DFT results

1. GaSeCl (P2_1/m): r²SCAN+D3(BJ) calculated smallest direct gap 2.914 eV
2. Ba6Se3TeS2 (C2/m), -3% (001) biaxial strain: v2-sregTM calculated smallest direct gap 1.802 eV
3. cubic double perovskite barium zinc tungstate, +3.6% (110) biaxial strain: BLYP calculated smallest direct gap 2.716 eV
4. sulphur dioxide (P2_1), pressure: 6 GPa: DD-r²SCANH calculated smallest direct gap 5.745 eV
5. MgGaAlO4 (Imma), lattice fixed to that of MgInAlO4: hybrid DFT (HSE06) calculated smallest direct gap 4.790 eV
6. AgHg2GaS4 (I-42m), -1% (001) biaxial strain: hybrid DFT (HSE06) calculated smallest direct gap 1.199 eV, strain-induced change in total energy 0.828 meV/atom, direction-averaged in-plane stress σ_ip (positive for tension) -0.559 GPa
7. NaGaSSe (I2_12_12_1): hybrid DFT (HSE06) calculated smallest direct gap 3.326 eV, m_h* (harmonic average over directions) 0.594 m_e
8. MgZnIn4O8 (F-43m): hybrid DFT (HSE06) calculated smallest direct gap 3.247 eV
9. NaBZrO4 (I-4): DFT (r2SCAN) calculated smallest direct gap 5.011 eV
10. ZrSn2S4Se2 (P3m1): HSE06+D3(BJ) calculated smallest direct gap 1.860 eV
11. RbNaMgO2 (C2/c): evGW0@r²SCAN calculated smallest direct gap 5.374 eV
12. AgZn2I5 (P1): hybrid DFT (HSE06) calculated smallest direct gap 3.541 eV
13. CaOCl (C2/m): hybrid DFT (HSE06) calculated smallest direct gap 5.689 eV
14. LiCu3TiTe4 (P-43m), +3% (111) biaxial strain: hybrid DFT (HSE06) calculated smallest direct gap 2.100 eV, strain-induced change in total energy 8.089 meV/atom, direction-averaged in-plane stress σ_ip (positive for tension) 1.669 GPa
15. Cu3VS3Te (R3m): TPSSh calculated smallest direct gap 1.921 eV
16. rock salt magnesium telluride, +1.5% (111) biaxial strain: M06-SX calculated smallest direct gap 3.029 eV [experiment: unstrained MgTe (F-43m): band gap = 3.5 eV (quoted in the Experimental column of Table 1)]